Calculated properties

tetragonal SiS₂ by DFT (r2SCAN) → V/N 22.3 Å3/atom; vs experimental value: volume 21.34 Å³/atom (diffraction)
monoclinic Br1 I2 Sc1 [P2₁/m, no. 11] by DFT (PBEsol) → ε(0) 8.2
3R delafossite YCuO₂, -2% (112̄0) biaxial strain by hybrid DFT (HSE06) → computed bandgap energy 3.79 eV; vs experimental value: unstrained YCuO2 (phase not stated): optical gap 3.5 eV
monoclinic Cl1 Ga1 [C2/m, no. 12] by HSE06+D3(BJ) → computed direct gap E_g,dir 1.321 eV
RbYSTe [R3m] by EV93 → electron effective mass 0.60 mₑ
cubic Ag1 As1 Ca2 [Fm3̄m, no. 225] by PET-MAD-S 1.6 (machine-learned potential) (remark: without LO-TO splitting) → highest phonon wavenumber at q = 0 (without LO–TO splitting) 181 cm^-1
tetragonal Ag1 Ba1 Si1 Zn2 [I4mm, no. 107] by PET-OMAD-S (machine-learned potential) → Voigt–Reuss–Hill shear modulus 14.81 GPa, Hill Young's modulus E_H 40.83 GPa, C11 100.2 GPa, C12 25.90 GPa, C13 56.11 GPa, C33 53.96 GPa
GeSi3 [Cmcm], -0.75% biaxial strain in the (001) plane by DFT (LDA) → computed bandgap energy 0.31 eV
orthorhombic Al2 Ga1 N3 [Imm2, no. 44], under uniaxial strain of +1.5% in the [001] direction by DFT (PBEsol) (remark: without LO-TO splitting) → highest phonon wavenumber at q = 0 (without LO–TO splitting) 714 cm^-1
NaLiGeF6 [P312] by DFT (PBEsol) (remark: without LO-TO splitting) → highest phonon wavenumber at q = 0 (without LO–TO splitting) 588 cm^-1
monoclinic Al1 Be1 P3 Si1 [Cc, no. 9] by PET-OMat-S+D3(BJ) (machine-learned potential) → bulk modulus B_0 93 GPa
trigonal Cd1 O6 Si1 Te1 [P312, no. 149] by DFT (PBEsol) → lowest q = 0 optical phonon frequency ν_opt (minus sign if imaginary) 130.0 cm^-1, average high-frequency dielectric constant 4.018, directionally averaged long-wavelength refractive index 2.004, refractive index difference n_e − n_o -0.154
rhombohedral In4 N1 Sb3 [R3m, no. 160] by DFT (PBEsol) → formation energy per atom 0.21 eV atom⁻¹
Pd4Se [P-421c] by PET-OMat-S (machine-learned potential) (remark: without LO-TO splitting) → highest phonon wavenumber at q = 0 (without LO–TO splitting) 218 cm^-1
tetragonal Cr1 Cu1 Ga2 Rh4 [P4/mmm, no. 123], under an applied pressure of 2.5 GPa by hybrid DFT (HSE06) → V/N 13.1 Å3/atom
Pb2Sn3HgTe6 [Cm] by DFT (PBEsol) → formation energy per atom -0.27 eV atom⁻¹
tetragonal As2 Br1 O4 Sm1 [P4/mmm, no. 123] by HISS → total magnetic moment per atom 0.62 μ_B/atom
Sr3Cu2AgAs3 [R32] by r2SCAN+D3(BJ) → computed bandgap energy 0.00 eV
tetragonal Au1 Pt5 [P4/mmm, no. 123], under an applied pressure of 15 GPa by TPSS → N(E) within ~0.2 eV of E_F 1.404 states/eV per atom
rhombohedral ordered AlP₀.₅Sb₀.₅ [R3m, no. 160] by DFT (r2SCAN) (remark: without LO-TO splitting) → highest phonon wavenumber at q = 0 (without LO–TO splitting) 435 cm^-1
hexagonal Mg1 Si5 [P6̄m2, no. 187] by DFT (PBEsol) → bulk modulus B_0 80 GPa
monoclinic ordered PbSe₁.₅S₀.₅ [Pm, no. 6] by GLLB-SC → harmonic mean of the directional hole effective masses 0.369 mₑ
Ta3MoSnP3 [Amm2] by DFT (PBEsol) → Debye temperature (elastic) 370.1 K
cubic Al1 Pd1 Sn1 [F4̄3m, no. 216] by DFT (PBEsol) → C44 36.28 GPa, ν_H 0.362, longitudinal sound velocity v_l (polycrystalline) 4.549 km/s, transverse sound velocity v_t of the polycrystalline aggregate 2.117 km/s, Debye temperature (elastic) 264.6 K